Computed values

1. h-Fe3O4 (Cmcm, orthorhombic), under an applied pressure of 10 GPa: DFT-PBEsol (remark: not the ground state; doubtful) average volume per atom 8.4 Å^3/atom; vs observed: Fe3O4 (Fd-3m) at ambient pressure: volume 10.56 Å³/atom (diffraction)
2. CaV2O6 (P4/mmm): SCAN (remark: doubtful: it includes the strain energy of another functional's geometry) heat of formation -2.73 eV per atom; vs observed: CaV2O6 (C2/m): formation enthalpy -2329.3 kJ/mol, or -2.6824 eV/atom (single crystal, 298 K)
3. tetragonal K2SnCl4I2 (I4/mmm, tetragonal): PBEsol+D3(BJ) average volume per atom 29.9 Å^3/atom
4. Pd4CuIn5 (P3m1), -1% biaxial strain in the (0001) plane: DFT (r2SCAN) density of states N(E) averaged over approximately E_F ± 0.2 eV 0.413 states/eV per atom, E_strain 0.648 meV atom⁻¹, average of the two in-plane principal stresses (tension taken as positive) -0.585 GPa
5. LaY3Ge2Mo2O16 (C2), -1.5% biaxial strain in the (010) plane: DFT (r2SCAN) (remark: doubtful) hole conductivity effective mass (directional harmonic mean) 4.260 m0
6. monoclinic C6H4Br2O2Se (Pc, monoclinic), under an applied pressure of 0.5 GPa: rVV10 (remark: doubtful) electron effective mass 0.86 m0
7. monoclinic La4SbAs2Te (P2/m, monoclinic): TM density of states N(E) averaged over approximately E_F ± 0.2 eV 0.311 states/eV per atom
8. hexagonal NaBeAs (P63/mmc, hexagonal): DFT-PBEsol ε_s 12.3